Task: estimate the r2SCAN result for GaAl4N5 in I-4 (at 5 GPa).
Answer: calculated band gap 3.98 eV

Task: estimate the PBEsol result for Ti3RuAl2 in P4/mmm.
Answer: calculated band gap 0.00 eV

Task: estimate the optB88-vdW result for Ga2Al3P3As2 in R3m (+1% biaxial strain in the (0001) plane).
Answer: calculated band gap 1.29 eV

Experiment gives unstrained BaTiO3 (P4mm) a band gap of 3.4 eV (bulk).
Q: What does r2SCAN give for tetragonal BaTiO3 in P4mm (-2.4% biaxial strain in the (110) plane)?
A: The calculated band gap is 2.23 eV.

Q: What does HSE06 give for Cr2W in Fmmm?
A: The calculated band gap is 0.00 eV.

In the lab, unstrained Mn2AlB2 (Cmmm) shows a band gap of 0 eV (metallic, no gap).
Q: What does PBEsol give for Mn2AlB2 MAB phase (+2% uniaxial strain along [100])?
A: The calculated band gap is 0.00 eV.

Q: What does WC give for Zr3IrCoNiAl3 in P-6?
A: The calculated band gap is 0.00 eV.

Task: estimate the SCAN+rVV10 result for CsLiMgTe2 in I-4m2.
Answer: calculated band gap 2.83 eV

Task: estimate the B1WC result for Cd2Hg3Zn3Se8 in P3m1 (on the lattice of Cd2Hg3Zn3S8).
Answer: calculated band gap 0.91 eV

Task: estimate the PBEsol+SOC result for Sr2BiSb2 in Immm (on the lattice of Ba2BiSb2).
Answer: calculated band gap 0.00 eV

Task: estimate the r2SCAN result for BaAl2ZrO6 in P-3m1.
Answer: calculated band gap 2.54 eV

Q: What does HISS+SOC give for NaBiHf2O6 in Imm2 (+2% uniaxial strain along [001])?
A: The calculated band gap is 4.61 eV.

Q: What does HSE06 give for In6Bi2SbTe2Se in Cm?
A: The calculated band gap is 0.00 eV.

Q: What does HSE06 give for SrBaNI in P-3m1?
A: The calculated band gap is 1.99 eV.

Task: estimate the HSE06 result for ScRhZn2 in I4/mmm (on the lattice of ScRhCu2).
Answer: calculated band gap 0.00 eV

Measurements on unstrained Pd2InHf (Heusler, Fm-3m) find a band gap of 0 eV (a metal, no gap).
Task: estimate the LDA result for Pd2InHf in P4/mmm (on the lattice of Pd2InAl).
Answer: calculated band gap 0.00 eV